NbPt3 (Pmmn); r2SCAN meta-GGA; ΔH_f: -0.73 eV per atom
GaHS2 (Pca21, orthorhombic), atoms: as cut; G0W0 from r2SCAN; calculated G0W0 band gap: 4.15 eV
rocksalt scandium monoselenide; r2SCAN meta-GGA; shear modulus μ: 45 GPa; elastic modulus: 116 GPa
hafnium vanadium carbide (Hf2V2C3) (C2/m, monoclinic); r2SCAN meta-GGA; r2SCAN resistivity of a square wire of width 8 nm at 300 K: 40.4 micro-ohm cm
intermetallic LuPdGa (Pnma, orthorhombic), (100)-oriented surface; r2SCAN meta-GGA; γ_surf: 1.46 J m⁻²
LiPrW2O8 (P-1); r2SCAN meta-GGA (remark: 4f moments left out); magnetization M: 0.00 Bohr magnetons per atom
Hf7O56P16Ta (P1, triclinic); r2SCAN meta-GGA (remark: the magnetic order is undecided); magnetization M: 0.01 Bohr magnetons per atom
hafnium niobium carbide (HfNbC2) (R-3m, rhombohedral), (10-14)-oriented surface; r2SCAN meta-GGA (remark: on (10−14), N next to Hf, H to C); NH3 dissociated-state energy with the fragments next to each other (r2SCAN meta-GGA): -0.38 eV
Cs2HfF6 (cesium hexafluorohafnate) (P-3m1, trigonal); r2SCAN meta-GGA; shear modulus μ: 12 GPa; elastic modulus: 32 GPa
titanium niobium phosphide (TiNbP) (Pnma, orthorhombic), non-spin-polarized; r2SCAN+rVV10; ΔH_f: -1.12 eV per atom
intermetallic TiMnFe4 (F-43m, cubic), neutral Fe vacancy; r2SCAN meta-GGA; M_tot(with vacancy) − M_tot(pristine): 0.28 μ_B
SSeSn (P21/c, monoclinic); DD-r2SCANH with spin-orbit coupling; calculated energy band gap: 2.65 eV; vs observed: SSeSn (alloy, P-3m1): band gap 1.59 eV (nanostructure, diffuse reflectance)